- C₁₂H₈AuN₅O₃ [#5], -1.5% biaxial strain in the (001) plane: r²SCAN+D4+SOC (remark: doubtful) hole mass (harmonic mean over directions) 2.101 m_e
- K<sub>3</sub>Ag<sub>2</sub>AuAs<sub>2</sub> [C2/m, #12], +2.4% biaxial strain in the (001) plane, other dimensions held: r²SCAN mean distance to the nearest neighbour 2.906 Å, shortest distance from As to its first shell of neighbours 2.517 Å, longest distance from As to its first shell of neighbours 2.558 Å
- KRb3Li4Te4 [I4mm], -1.5% biaxial strain in the (001) plane, other dimensions held: WC calculated smallest direct gap 2.451 eV
- Zr<sub>3</sub>GeO<sub>8</sub> [I-42m, #121]: rigid-ion Morse (force field) volume 11 Å³ per atom; vs observed: volume 10.91 Å³/atom (diffraction)
- BaLiBiTe3 [P21/m]: PET-MAD-S 1.6 (machine-learned potential) (remark: without LO-TO splitting) highest zone-center phonon 326 cm⁻¹
- TiPdSi [P4/nmm, #129]: MS-PBEl volume 15 Å³ per atom
- Ti<sub>2</sub>Ir<sub>2</sub>Co<sub>2</sub>ZnGa [P-4m2, #115]: rVV10 density of states within about 0.2 eV of the Fermi level 0.397 states/eV per atom, spin polarisation near the Fermi level 82.83 %, largest spin moment on one atom 0.670 μB
- C<sub>4</sub>H<sub>11</sub>NO<sub>2</sub>S [Pmn2<sub>1</sub>, #31], +1.12% shear strain between [100] and [001]: rVV10 electron effective mass 0.98 electron masses
- TiAl2 [I41/amd], -0.75% biaxial strain in the (001) plane: PET-OMAD-S (machine-learned potential) energy relative to the unstrained cell 1.093 meV/atom, mean in-plane stress, positive in tension -1.659 GPa
- Ca2GeO4 [Ama2], on the lattice of Sr2GeO4: DFT-LDA calculated band gap 2.9 eV
- Zr<sub>2</sub>GaB [R-3m, #166], +1% biaxial strain in the (11-20) plane, other dimensions held: r²SCAN+SOC density of states within about 0.2 eV of the Fermi level 0.458 states/eV per atom, mean Fermi velocity 4.759 10⁵ m/s, energy relative to the unstrained cell 2.910 meV/atom, mean in-plane stress, positive in tension 2.522 GPa
- ordered In<sub>0.2</sub>Al<sub>0.8</sub>As<sub>0.8</sub>Sb<sub>0.2</sub> [I-4m2, #119], +1.6% biaxial strain in the (001) plane: HSE lattice constant a 4.207 Å, lattice constant c 28.83 Å, density 4.192 g/cm³, mean distance to the nearest neighbour 2.523 Å, shortest distance from In to its first shell of neighbours 2.629 Å, longest distance from In to its first shell of neighbours 2.629 Å
- Sr2RuS4 [I4/mmm], at 1 GPa: GGA-PBEsol volume 22 Å³ per atom
- IrPt<sub>4</sub>Ni<sub>3</sub> [I4/mmm, #139]: WC density of states within about 0.2 eV of the Fermi level 1.625 states/eV per atom, spin polarisation near the Fermi level -33.27 %, largest spin moment on one atom 0.529 μB
- ordered Zn<sub>0.2</sub>Hg<sub>0.8</sub>Se<sub>0.4</sub>Te<sub>0.6</sub> [I-4m2, #119]: Stillinger-Weber (force field) shear modulus (Hill average) 16.63 GPa, Young's modulus (Hill average) 44.67 GPa, elastic constant C11 72.26 GPa, elastic constant C12 31.39 GPa, elastic constant C13 38.69 GPa, elastic constant C33 64.32 GPa
- Ta<sub>4</sub>CoNi<sub>3</sub>Si<sub>4</sub> [Pmm2, #25]: PET-OMat-S (machine-learned potential) volume 15 Å³ per atom